TPSS gives the (100) surface of B2NP [P-4m2] (7.2 Å film) an ionization potential of 4.8 eV.

r2SCAN gives Si substituting for As in In2AsSb [P4/nmm] (1 in 8) a lattice parameter along the a axis of 5.764 Å, a unit cell dimension c of 6.429 Å, a doped-site bond distance d_avg, averaged over the 5 nearest neighbours of 2.799 Å and a ΔV_atom/V_atom of -0.246 %.

r2SCAN+SOC gives the (100) surface of Nb5W2 [I4/mmm] (6.4 Å film) (remark: doubtful: it includes the strain energy of another functional's geometry) a specific surface energy of 3.1 J m⁻².

r2SCAN gives bismuth at the tin position (Bi_Sn) (site 1 of 2) in a sheet of Se4 Sn3 (1 in 12) (remark: doubtful: the cells may differ in a second way, such as a distortion that only some of them made, so their differences needn't come from the stated change) an average DOS within approximately ±0.4 eV of the Fermi level of 0.399 states/eV per atom.

mBEEF predicts that a neutral tin vacancy (V_Sn) in N4 Sc2 Sn1 Zn1 [Pm] (32-atom cell, from the pure elements) (remark: doubtful: it includes the strain energy of another functional's geometry) has a formation enthalpy of 6.4 eV.

PBEsol+DMFT gives a neutral O interstitial in CuPbAsO4 [P-1] (28-atom cell) a largest local d moment surviving at long times in the paramagnet of 0.842 μ_B and a maximum short-time (τ = 0) d-shell moment of 0.947 μ_B.

PBEsol predicts that the (100) surface of Cu1 Mg4 Zn1 [I422] (9.8 Å film) (remark: doubtful) has an average DOS within approximately ±0.2 eV of the Fermi level of 0.500 states/eV per atom.

rev-vdW-DF2 gives Al3 Ru1 Sn2 Y3 [P31m] an average DOS within approximately ±0.4 eV of the Fermi level of 0.387 states/eV per atom.

MS1 gives Hf1 Sc1 Zn2 [P4/mmm] an average DOS within approximately ±0.2 eV of the Fermi level of 0.748 states/eV per atom and an average band velocity magnitude at EF of 2.946 10⁵ m/s.

HISS gives the (100) surface of Cu2SiSe3 [Cmc21] (11.5 Å film) a calculated band-gap energy of 2.5 eV.

r2SCAN+SOC gives arsenic at the tellurium position (As_Te) (site 1 of 3) in ordered Sc2S0.5Te2.5 [P-1] (1 in 15) (remark: doubtful: it includes the strain energy of another functional's geometry) a ΔE_sub of 0.7 eV.

As measured, Ba1 Ga2 Se6 Si1 (alloy, R3) has a band gap of 2.88 eV. HSE06 predicts that Ba1 Ga2 Se6 Si1 [P1] has a calculated largest Eg near the Fermi energy of 3.169 eV and a calculated E_LUMO − E_HOMO of 3.169 eV.

HSE06 predicts that As2 Mg1 Sb2 Sr4 Zn1 [Cm] has an average volume per atom of 31 Å³/atom.

PBEsol gives the (10-10) surface of Nb6C5N [P-31m] (4.6 Å film) an electron work function of 4.2 eV.

PET-OMAD-S (machine-learned potential) gives the (110) surface of ordered Mg0.75Zn0.25Au [P4/mmm] (11.5 Å film) a specific surface energy of 0.9 J m⁻².

PBEsol predicts that carbon at the oxygen position (C_O) (site 3 of 4) in Ba2 Cu3 La1 O7 [P4mm] (1 in 28) has an average DOS within approximately ±0.4 eV of the Fermi level of 0.429 states/eV per atom.

HSE06 predicts that a neutral phosphorus vacancy (V_P) (4-fold site) in Mn1 Ni4 P3 Y2 [P-4m2] (40-atom cell) has an average DOS within approximately ±0.4 eV of the Fermi level of 0.397 states/eV per atom, a spin polarisation in the vicinity of the Fermi level of 1.49 %, a M_tot per cell of 17.36 μ_B and a largest on-site spin moment of 4.081 μ_B.

vdW-DF2 gives the (100) surface of As1 Ga1 In4 P4 [I-4m2] (8.2 Å film) (remark: doubtful: it includes the strain energy of another functional's geometry) a specific surface energy of 0.6 J m⁻².

r2SCAN gives the (100) surface of Ag1 Au1 Pd1 Sc1 [I-4m2] (6.0 Å film) an average DOS within approximately ±0.2 eV of the Fermi level of 0.791 states/eV per atom.

r2SCAN predicts that Au1 Br2 Cl1 K4 [P2/m] has an isotropic shear modulus μ (Hill approximation) of 8.37 GPa, a Young's modulus (Voigt–Reuss–Hill average) of 21.37 GPa, a ν_VRH of 0.276, a polycrystalline longitudinal elastic wave velocity vl of 2.889 km/s, an isotropic aggregate VS of 1.607 km/s and a Debye temperature ΘD from the average sound velocity of 162.7 K.

TPSS gives silicon at the carbon position (Si_C) (site 1 of 2) in Nb4AlC3 MAX phase (16.7% Si) an average DOS within approximately ±0.4 eV of the Fermi level of 0.472 states/eV per atom.

r2SCAN predicts that the (10-10) surface of V2W7 [P-3m1] (7.6 Å film) has an average DOS within approximately ±0.2 eV of the Fermi level of 0.768 states/eV per atom.

PBEsol gives neutral hydrogen at an interstitial site (H_i) in Ge1 Ti2 [P4/nmm] (24-atom cell) an average DOS within approximately ±0.4 eV of the Fermi level of 0.823 states/eV per atom.

PBEsol predicts that neutral boron at an interstitial site (B_i) in Mo2 Nb1 Ta1 W4 [P-4m2] (32-atom cell) has an average DOS within approximately ±0.4 eV of the Fermi level of 0.456 states/eV per atom.

HISS gives the (101) surface of BeAg2I4 [I-42m] (16.7 Å film) a calculated direct gap Eg,dir of 4.218 eV.

In experiments on undoped GeBi4Te7 (P-3m1), the band gap is 0.21 eV (powder, temperature dependence of resistivity in the intrinsic region). HISS gives an Ir atom occupying a Bi lattice site (site 2 of 2) in GeBi$_4$Te$_7$ [P$\bar{3}$m1] (1 in 12) a calculated largest Eg near the Fermi energy of 1.062 eV and a calculated E_LUMO − E_HOMO of 1.062 eV.

HSE06 gives the (010) surface of SrZrO3 [C2/c] (10.0 Å film) an ionization potential of 5.5 eV.

HSE06 predicts that the (11-20) surface of ordered Ta0.5Nb0.5W2 [P-3m1] (6.8 Å film) has a calculated band-gap energy of 0.0 eV.

PBEsol gives TiIrRh [P2/c] an E_f of -0.7 eV/atom.

r2SCAN gives Mg1 Mn1 Se6 Zn4 [P-6] an average volume per atom of 23 Å³/atom.

r2SCAN gives the (100) surface of Hg1 S3 Sn2 [I4/mmm] (7.9 Å film) a CBM depth below vacuum of 3.5 eV.

PBEsol predicts that Au substituting for Fe in fcc Fe [Fm-3m] (1 in 27) (remark: doubtful) has an average DOS within approximately ±0.4 eV of the Fermi level of 1.403 states/eV per atom, a spin polarisation in the vicinity of the Fermi level of 0.37 %, a M_tot per cell of 5.907 μ_B and a largest on-site spin moment of 1.405 μ_B.